First-principles data

With r2SCAN+rVV10, we obtain for GaSe in I4/mmm, no. 139 a computed band gap of 0.0 eV. In the lab, GaSe (hexagonal) shows a band gap of 2.03 eV (298 K).

Calculations on ZrMnRh2 in P4/mmm with r2SCAN yield a bulk modulus of 179 GPa.

Calculations on substitutional Sn on the vanadium site in Mg₃V₂O₈ in Cmce, no. 64 with the study of a defect in DD-RSH-CAM (with r2SCAN's lattice and size correction) yield a defect's donor level by DD-RSH-CAM, below the conduction-band bottom of 4.85 eV, a defect's acceptor level by DD-RSH-CAM, above the valence-band top of 2.93 eV and a defect's deepest level by DD-RSH-CAM, from the nearer band edge of 2.93 eV.

With HSE06, we obtain for 10H-ZnS a formation energy of -1.0 eV per atom. Measurements on ZnS (sphalerite, F-43m) find a formation enthalpy of -208.2 kJ/mol, or -1.0787 eV/atom (298 K).

Calculations on the (331) face of Ba₂ZnWO₆ in Fm3̄m, no. 225 with r2SCAN yield a surface energy of 1.1 J/m².

With r2SCAN, we obtain for the (310) face of K₃BiTe₃ in P2₁3, no. 198 a surface energy of 0.2 J/m².

Calculations on the (130) face of Ti₃NiC in Cmcm, no. 63 (no spin) with r2SCAN yield a work function of 4.1 eV.

Calculations on Pb₅Ti₅O₁₄ in P1, no. 1 with r2SCAN+U+rVV10 yield a bulk modulus of 96 GPa.

With G0W0@r2SCAN, we obtain for Ba₂SeO₅ in I4mm, no. 107 (start: r²SCAN) a least direct gap by G0W0 from r2SCAN of 4.84 eV and an excess of the least direct gap over the band gap by G0W0 from r2SCAN of 0.00 eV.

With r2SCAN, we obtain for Ca₃RuO₆ in P2₁/c, no. 14 a density of 4.17 g/cm³, an energy above competing phases of 8 meV/atom, a cohesive energy of 5.37 eV/atom and a states at Fermi level of 0.38 per eV per atom.

With r2SCAN, we obtain for RuO4 in P-43n a density of 3.51 g/cm³, an energy above competing phases of 55 meV/atom and a cohesive energy of 4.21 eV/atom. Experimentally, RuO4 (monoclinic, C2/c) has a density of 3.29 g/cm³ (relative density).

Calculations on the (116) face of LaPd₂As₂ in I4/mmm, no. 139 with r2SCAN yield a work function of 3.7 eV.

Calculations on Li₂O in P4₂/mnm, no. 136 with r2SCAN yield a formation energy of -1.9 eV per atom. Experiment gives Li2O (Fm-3m) a formation enthalpy of -2.066 eV/atom (298 K, Kubaschewski thermochemical tables).

With r2SCAN, we obtain for Sr₁₆Sc₁₅SbO₄₀ in Cm, no. 8 a magnetic moment of 0.0 μB per atom.

Calculations on Lu₆In₅RhO₁₈ in Cm, no. 8 with r2SCANh yield a volume of 13 Å³ per atom.

Calculations on the (102) face of CaHf₂N₃ in Pnma, no. 62 with r2SCAN yield a work function of 2.1 eV.

With r2SCAN, we obtain for Cu3Au-type CrPt₃ a volume of 15 Å³ per atom. Measurements on CrPt3 (Pm-3m) find a volume of 14.52 Å³/atom (diffraction).

With r2SCAN, we obtain for layered perovskite K₂SrTa₂O₇ a computed band gap of 2.6 eV. Experiment gives it a band gap of 3.8 eV (powder, diffuse reflectance).

With r2SCAN, we obtain for the (201) surface of NaAu2Si in Pnma a work function of 4.0 eV.

With r2SCAN+rVV10, we obtain for Ba₅In₄Bi₅ in P4nc, no. 104 (remark: with most of the surface rearranged) an elongation of the equilibrium shape of 1, a flatness of the equilibrium shape of 1.129, a share of the equilibrium shape on its main form of face of 29 %, a mean surface energy of the equilibrium shape of 0.60 J/m², a formation energy of a 5 nm particle of -0.682 eV per atom and a sphericity of the equilibrium shape of 0.97.

With r2SCAN, we obtain for Ba₃Ge₂B₆O₁₆ in P1̄, no. 2 a formation energy of -2.7 eV per atom.

With r2SCANh, we obtain for Sc₁₆In₁₅AlO₄₈ in R3, no. 146 a formation energy of -2.9 eV per atom.

Calculations on Cu₂GeTe₂S in Imm2, no. 44 with r2SCAN+rVV10 yield a magnetic moment of 0.0 μB per atom.

With r2SCAN+rVV10, we obtain for MgGa2SnAs4 in I-42m a bulk modulus of 64 GPa.

Calculations on KTbPdO3 in C2/m with r2SCAN yield a volume of 15 Å³ per atom.

With r2SCAN, we obtain for Mn₄GaAl in C2/m, no. 12 (no spin) a density of 7.62 g/cm³, a cohesive energy of 2.95 eV/atom and a states at Fermi level of 0.829 per eV per atom.

Calculations on SrAl4O7 in C2/c with HSE06 yield a computed band gap of 5.6 eV. Experimentally, SrAl4O7 (C2/c) has an optical gap of 5.11 eV (powder, doped with 15% Dy3+, combustion synthesis, UV absorption).

With r2SCAN+U+rVV10, we obtain for murdochite-type Mg₆MnO₈ a largest atomic moment of 2.64 μB, a magnetisation of 0.00 T and a lead of parallel spins over the best other order of -2 meV per magnetic atom.

With r2SCAN, we obtain for CdZr₃N₄ in I4/mmm, no. 139 a magnetic moment of 0.0 μB per atom.

Calculations on CsFe2S3 in Cmcm with r2SCAN yield a shear modulus of 11 GPa and a Young's modulus of 26 GPa.

With r2SCAN, we obtain for Mn₂Fe₃Al₄ in I4/mmm, no. 139 a formation energy of -0.2 eV per atom.

With r2SCAN, against HSE06's band edges, we obtain for substitutional C on the N site in GaN a defect's deepest level, from the nearer band edge of 0.98 eV and a height of C's acceptor level above the valence-band top of 0.98 eV.